Calculated properties

Tl₂TeBr₆ [#128] (based on the r²SCAN-rVV10 crystal structure) was studied in HLE17, where its theoretical energy gap equals 2.31 eV. Measurements on it find an optical gap of 2.06 eV (optical).

Zn₂MoO₄(TeO₃) [#4] was studied in PBEsol, where its theoretical energy gap equals 3.32 eV.

Within HSE06, cubic CaZrO₃ is found to have a theoretical energy gap of 4.89 eV.

Within G₀W₀@r2SCAN+U, Cr2O3 [R-3c] (on the r2SCAN+U structure) is found to have a theoretical energy gap of 3.90 eV. Measurements on it find a band gap of 3.4 eV.

Within HSE06+D3, CsLu7Se11 [Cmce] is found to have a theoretical energy gap of 2.17 eV.

Within r2SCANh, half-Heusler TiCoSb is found to have a theoretical energy gap of 1.62 eV.

Within r2SCAN0, TeCl4 [C2/c] is found to have a theoretical energy gap of 4.91 eV.

β-AgI was studied in HSE06, where its theoretical energy gap equals 2.54 eV. As measured, it has a band gap of 2.8 eV.

RuIn3 [P42/mnm] (on the r2SCAN structure) was studied in PBEsol+DMFT at 600 K with a fixed double counting, paramagnetic, where its theoretical energy gap equals 0.30 eV.

Within HSE06, γ-Ge₃N₄ [#227] is found to have a theoretical energy gap of 3.47 eV.

cubic CoSe2 [Pa-3] was studied in HSE06, where its theoretical energy gap equals 0.00 eV. In experiments on CoSe2 (Pa-3), the band gap is 0 eV (pyrite, a metal, no gap).

Within CAM-B3LYP, K₂Mn(SO₄)₂·2H₂O [#2] (structure optimized with r2SCAN+U) is found to have a theoretical energy gap of 9.00 eV.

α-Fe2O3 [R-3c] was studied in PBE0, where its theoretical energy gap equals 4.18 eV. Experimentally, Fe2O3 (R-3c) has a band gap of 2.1 eV (α, corundum type).

Within LC-ωPBE, Cs₂CdGe₃S₈ [#19] (based on the r²SCAN-rVV10 crystal structure) is found to have a theoretical energy gap of 8.45 eV. In the lab, it shows a band gap of 3.38 eV (orthorhombic).

Within SCAN, Cd₁₂Ge₁₇B₈O₅₈ [#81] is found to have a theoretical energy gap of 2.53 eV. Experiment gives Cd12Ge17B8O58 (phase not stated) a band gap of 4.27 eV (powder).

Within revPBE+D3, Ru₂VGe [#225] is found to have a theoretical energy gap of 0.00 eV.

Within PBEsol, GdFeO₃ perovskite is found to have a theoretical energy gap of 0.40 eV. Experiment gives GdFeO3 (Pnma) a band gap of 2.21 eV (powder, UV-vis absorption).

Within rVV10, Sr₂SnS₃F₂ [#62] is found to have a theoretical energy gap of 1.79 eV. Experiment gives Sr2SnS3F2 (orthorhombic) a band gap of 3.06 eV.

orthorhombic Sb2Se3 [Pnma] (on the r2SCAN+rVV10 structure) was studied in QSGW with the vertex, where its theoretical energy gap equals 1.52 eV. As measured, it has a band gap of 1.2 eV (orthorhombic, 0 K, approximate).

CsLaP4O12 [P21] (on the r2SCAN structure) was studied in G₀W₀@r2SCAN, where its theoretical energy gap equals 9.17 eV.

Within PBE, spinel CdCr2Se4 [Fd-3m] is found to have a theoretical energy gap of 0.39 eV. In experiments on it, the band gap is 1.3 eV (300 K).

helvine (Be₃Mn₄Si₃O₁₂S) was studied in PBE+U, where its theoretical energy gap equals 3.63 eV.

K₃Cu₃Th₂S₇ [#63] (structure relaxed at the r²SCAN level) was studied in r2SCAN0, where its theoretical energy gap equals 3.22 eV. Experiment gives K3Cu3Th2S7 (Cmcm) an optical gap of 2.49 eV (at an unstated temperature, by optical spectroscopy).

Within HISS, NaYTe₄O₁₀ [#133] (structure relaxed at the r²SCAN level) is found to have a theoretical energy gap of 5.18 eV.

Within HSE06+D3, BaTm₂ZnO₅ [#62] (remark: 4f levels left out) is found to have a theoretical energy gap of 4.78 eV.

Within HSEsol, buetschliite (K₂Ca(CO₃)₂) is found to have a theoretical energy gap of 6.22 eV.

Tl₂Hg₃Se₄ [#15] (based on the r²SCAN-rVV10 crystal structure) was studied in r2SCAN with spin-orbit coupling, where its theoretical energy gap equals 1.36 eV. In the lab, it shows an optical gap of 1.57 eV (at an unstated temperature).

bismite (Bi₂O₃) (structure relaxed at the r²SCAN level) was studied in G₀W₀@PBE, where its theoretical energy gap equals 3.37 eV. Measurements on it find a band gap of 2.8 eV (approximate).

Within CAM-B3LYP, SbSBr [Pnma] (on the r2SCAN+rVV10 structure) is found to have a theoretical energy gap of 4.99 eV. When SbSBr (Pnma) is measured, the band gap is 2.2 eV (single crystal, photoconductivity spectrum).

Within PBE0, Gd(NO₃)(OH)₂ [#4] is found to have a theoretical energy gap of 6.58 eV.

K₂FeGe₃Se₈ [#4] was studied in BLYP (remark: it relaxed far from the starting structure), where its theoretical energy gap equals 0.14 eV. Experiment gives it a band gap of 1.95 eV (monoclinic).

Within r2SCANh, wittichenite (BiCu₃S₃) (structure relaxed at the r²SCAN level) is found to have a theoretical energy gap of 1.59 eV. Measurements on it find an optical gap of 1.45 eV (approximate value).